First-principles data

crystal  space group  case  experimental value  theory  result
Ni₇CuAs  P4₂/mnm  -  -  DFT (PBEsol)  largest atomic moment 0.33 μB; magnetisation 0.17 T; size of the spin polarisation at Fermi level 41 %; lead of parallel spins over the best other order 4 meV per magnetic atom
Zr₆Co₁₆Si₇  Fm-3m  -  -  r2SCAN meta-GGA  formation energy -0.60 eV per atom
AgCrZrSe₄  Imma  -  -  r2SCAN meta-GGA  formation energy -0.99 eV per atom
CaRhF6  R-3  -  -  r2SCAN meta-GGA  energy to give off F2 2.80 eV per molecule; mass that the first step gives off as F2 7.4 %
LiAl₂NbO₆  R3  -  -  r2SCAN meta-GGA  net magnetic moment 0.00 μB per atom
FeSbS  P21/c  -  -  r2SCAN+rVV10  formation energy -0.29 eV per atom
NbTe₂Br₂  C2/m  -  -  HSE06 hybrid DFT  calculated least direct gap 0.88 eV
CdCr₂O₇  R-3c  ISPIN = 1  -  r2SCAN+U  formation energy -1.59 eV per atom
La₃Pt₂Sn₃  P-6  -  -  r2SCAN meta-GGA  density 9.09 g/cm³; energy above competing phases 85 meV/atom; cohesive energy 5.13 eV/atom; states at Fermi level 0.27 per eV per atom
LiIrAs  P4/nmm  -  -  r2SCAN meta-GGA  formation energy -0.55 eV per atom
LiCl·H₂O  Cmcm  -  formation enthalpy -712.5 kJ/mol for LiH2ClO (powder, 298.15 K, National Bureau of Standards evaluation of thermochemical measurements)  r2SCAN+D3  formation energy -1.51 eV per atom
YCo₄B₄  P4₂/nmc  -  -  DFT (PBE)  density 6.99 g/cm³; energy above competing phases 17 meV/atom; cohesive energy 5.98 eV/atom; states at Fermi level 0.67 per eV per atom
CaBiO₂I  P2₁/m  -  -  r2SCAN+rVV10  net magnetic moment 0.00 μB per atom
FeThI5Br  P1  -  -  r2SCAN+U  density 4.48 g/cm³; energy above competing phases 29 meV/atom
potassium tellurite  P-3  -  -  r2SCANh  formation energy -1.62 eV per atom
Mn₂Co₂N  P4/mmm  (101) face  -  r2SCAN meta-GGA  work function 3.72 eV